Within PET-OMATPES (a learned potential that was trained on r2SCAN), at its own relaxed structure and not DFT's, monoclinic KClO3 [P21/m] is found to have a mean atomic volume of 16.8 Å^3/atom. Experimentally, it has a volume of 17.05 Å³/atom (diffraction).
Within optB86b-vdW, alpha-GeTe [R3m] is found to have a mean atomic volume of 27.4 Å^3/atom. Experiment gives GeTe (Fm-3m) a volume of 27.27 Å³/atom (diffraction).
Within vdW-DF3-opt2, VMoO5 [P4/n] is found to have a mean atomic volume of 13.3 Å^3/atom. Experiment gives it a volume of 13.30 Å³/atom (diffraction).
Zr2InC MAX phase [P6_3/mmc] was studied in optB88-vdW, where its mean atomic volume equals 18.4 Å^3/atom.
Within RPBE, Cs-I is found to have a mean atomic volume of 131.8 Å^3/atom. As measured, Cs (Im-3m) has a volume of 110.45 Å³/atom (5 K, diffraction).
rock-salt YbSe was studied in AM05, where its mean atomic volume equals 23.6 Å^3/atom. Experimentally, it has a volume of 22.67 Å³/atom (diffraction).
GdScS3 [Pnma] was studied in BLYP, where its mean atomic volume equals 22.8 Å^3/atom. In the lab, it shows a volume of 21.24 Å³/atom (diffraction).
Within PBE0, natrotantite (Na2Ta4O11) is found to have a mean atomic volume of 12.0 Å^3/atom. When Na2Ta4O11 (R-3c) is measured, the volume is 11.99 Å³/atom (diffraction).
Heusler Pd2HfGa was studied in MACE-MPA-0 (a learned potential that was trained on PBE), at its own relaxed structure and not DFT's, where its mean atomic volume equals 16.5 Å^3/atom.
chalcopyrite CuAlSe2 was studied in optB86b-vdW, where its mean atomic volume equals 21.9 Å^3/atom. As measured, it has a volume of 21.54 Å³/atom (diffraction).
cubic SrF2 was studied in DFT-PBE, where its mean atomic volume equals 16.8 Å^3/atom. In the lab, it shows a volume of 15.54 Å³/atom (diffraction).
Within vdW-DF3-opt2, tetradymite-type Sb2Te2Se [R-3m] is found to have a mean atomic volume of 30.7 Å^3/atom. Measurements on it find a volume of 30.32 Å³/atom (302 K, diffraction).